First-principles data

LiScPt (F-43m) / r2SCAN / atomic volume: 19.6 Å³ per atom
gallium sesquisulfide (Ga2S3) (Imm2) / r2SCAN / atomic volume: 22.0 Å³ per atom; vs experiment: Ga2S3 (Cc): volume 21.34 Å³/atom (294 K, diffraction)
Zn8Al16O31 (R3m) / r2SCAN / density: 4.59 g/cm^3 / energy above the convex hull of competing phases: 46 meV atom⁻¹ / cohesive energy (E_coh): 5.70 eV atom⁻¹
BaB6O4N4 (Pmna), no spin / HSE06 / atomic volume: 11.5 Å³ per atom
2H-niobium diselenide (0001) / r2SCAN / workfunction: 5.59 eV; vs experiment: NbSe2 (P63/mmc): work function 5.9 eV
GeSi5 (P-3m1) / r2SCAN+rVV10 / atomic volume: 20.4 Å³ per atom
Nb2B2C (P-6m2) / r2SCAN / heat of formation: -0.69 eV atom⁻¹
Sr3Ti3O8 (Pmmm), double counting: following, bands: r2scan, kelvin: 600, wavelength: 633 / r2SCAN+DMFT at 600 K with no U on the anions / theoretical paramagnetic-state gap in the dynamical mean-field theory calculation of optical properties: 0.0 eV / R(633 nm) from DMFT: 12 % / DMFT absorption coefficient at 633 nm: 3.9 per μm / DMFT optical spectral weight below 0.5 eV relative to band theory: 85 % / DMFT solar absorptance of a flat metal surface: 75 % / daylight transmittance at a film thickness of 10 nm from dynamical mean-field theory: 94 %
NiVO3 (P-1), double counting: following, bands: r2scan, kelvin: 600, wavelength: 633 / r2SCAN+DMFT at 600 K with a U on the anions, paramagnetic, from the conductivity under 0.5 eV (remark: as a metal, which may be false) / DMFT plasma frequency from the optical conductivity below 0.5 eV: 0.43 eV
Ba2C6(CN2) (P-3m1) / r2SCAN, from the Fermi surface / average unscreened plasma frequency: 3.78 eV
Sr3TiGeO7 (I4mm) / HSE06 / theoretical band-gap energy: 3.42 eV
MgZn2N2 (P-3m1) / r2SCAN's bands fitted to HSE06's (with spin-orbit coupling) / E_CBM − E_VBM of the bands used (HSE06+SOC): 1.45 eV